Simulation summary

A (100)-oriented surface of TiThO4 (I41/amd) was studied in r²SCAN, where its ionization energy equals 7.05 eV.

half-Heusler SnInLi (F-43m) was studied in r²SCAN, where its E_f equals -0.27 eV/atom.

Within rev-vdW-DF2, PbSe (Cmcm) is found to have a crystallographic density D_x of 8.26 g/cc and an E_hull (compound itself excluded from the hull) of 45 meV atom⁻¹. Measurements on PbSe (clausthalite, Fm-3m) find a density of 8.1 g/cm³ (288 K).

MgTe2 (magnesium ditelluride) (Pnnm) was studied in HSEsol, where its mean atomic volume equals 29.4 A^3/atom. As measured, MgTe2 (Pa-3) has a volume of 28.89 Å³/atom (diffraction).

Within r²SCAN+rVV10, Y3SrSi4 (Pmmn) is found to have a crystallographic density D_x of 4.24 g/cc, a cohesive energy (E_coh) of 5.09 eV/atom and a density of states at the Fermi level of 0.448 per eV per atom.

Bi6Zr9CsN6 (P31m) was studied in r²SCAN, with faces that a learned potential relaxed and DFT didn't, where its E_form of a 5 nm particle from MLFF-relaxed slabs not re-relaxed in DFT equals -1.072 eV/atom.

Ag2Rb13P5 (P-3m1) was studied in HSE06, where its calculated minimum direct band gap equals 1.63 eV and its calculated band gap including spin-orbit coupling equals 1.41 eV.

K2Nb5O8 (P4/mmm) was studied in r²SCAN, where its mean atomic volume equals 13.7 A^3/atom.

Hf15Sc13N29 (R3m) was studied in r²SCAN+rVV10, where its Wulff-averaged surface energy equals 0.92 J m⁻², its surface area fraction of the dominant form on the equilibrium crystal shape equals 78 %, its flatness of the crystal's equilibrium form equals 6.65, its crystal elongation from the Wulff construction equals 1, its degree of sphericity of the equilibrium crystal habit equals 0.53 and its formation energy ΔE_f for a 5 nm crystallite equals -1.988 eV/atom.

Within HSE06, IrAcO3 (Pnma) is found to have a calculated minimum direct band gap of 2.41 eV and a calculated band gap including spin-orbit coupling of 2.12 eV.

A (103)-oriented surface of BeFe4WTiSi (I41md) (nonmagnetic calculation) was studied in r²SCAN (remark: may be polar), where its surface energy σ equals 3.37 J m⁻².

Within r²SCAN, a (100)-oriented surface of Co8Mn (I4/mmm) is found to have a surface energy σ of 2.54 J m⁻².